Calculated properties

[DFT-r2SCAN] C1 N5 V6 (P-3m1, trigonal): mass per unit volume = 6.188 g/cc, nearest-neighbor distance averaged over all atoms = 2.041 angstrom, lattice parameter a = 2.903 angstrom, length of lattice vector c = 14.26 angstrom, average distance from the V site to its 6 nearest neighbors = 2.055 angstrom
[DFT-PBEsol] Al1 Mo1 O4 (Cmmm, orthorhombic), on the lattice of MoInO4 (remark: without LO-TO splitting): highest phonon wavenumber at q = 0 (without LO–TO splitting) = 631 cm⁻¹
[DFT-PBEsol] FeGaO3 (P63/mmc) (remark: not the ground state): highest spin moment of any atom = 3.996 μB [experiment: FeGaO3 (Pna21): ordered moment = 4.5 μB (for Fe, Fe2 site)]
[DFT-r2SCAN] Ta2O5 (C2/m), -1% biaxial strain in the (100) plane: lattice parameter a = 8.465 angstrom, b lattice parameter = 6.697 angstrom, length of lattice vector c = 5.547 angstrom, mass per unit volume = 6.073 g/cc, nearest-neighbor distance averaged over all atoms = 1.864 angstrom, shortest Ta–neighbor distance in the first coordination shell = 1.840 angstrom [experiment: unstrained Ta2O5 (phase not stated): density = 8.2 g/cm³ (given as specific gravity)]
[DFT-PBEsol] Ba1 Ca1 (Fd-3m, cubic), on the lattice of BaSr (remark: doubtful: two programs disagree under PBEsol): electron-phonon coupling strength λ = 0.262
[DFT-PBEsol] In3AlAs4 (R3m), +2.4% uniaxial strain along [11-20]: elastic strain energy = 3.549 meV per atom, σ_uniaxial (tensile > 0) = 1.771 GPa
[DFT-PBEsol] Cs2 Mg1 Pb1 Te4 (I-42m, tetragonal) (remark: doubtful): static dielectric constant = 12.4
[HSE06+BSE] Al1 Ga1 N2 (Pmn21, orthorhombic), -1.5% biaxial strain in the (001) plane: refractive index at 589 nm including excitonic effects = 2.286